First-principles data

[HSE06] Si9C7 (P3m1), P = 4 GPa: calculated VBM–CBM gap = 0.00 eV
[HSEsol] HgSnS (P3m1): calculated VBM–CBM gap = 0.34 eV
[evGW@r2SCAN] Y3AlTe6 (R-3), P = 1 GPa: calculated VBM–CBM gap = 1.31 eV
[HSE06] K2ZnS2 (Ibam): calculated VBM–CBM gap = 3.83 eV [lab value: optical gap 3.9 eV (powder, diffuse reflectance)]
[HSE06] Sn4CSi3 (Amm2): calculated VBM–CBM gap = 0.00 eV
[DD-r2SCANH] KAs4N3O6 (P6/mmm): calculated VBM–CBM gap = 5.47 eV
[r2SCAN] MgZnSe2 (Pmm2): calculated VBM–CBM gap = 2.44 eV
[PBEsol] Ti2NbHfSi4 (Pmmm): calculated VBM–CBM gap = 0.00 eV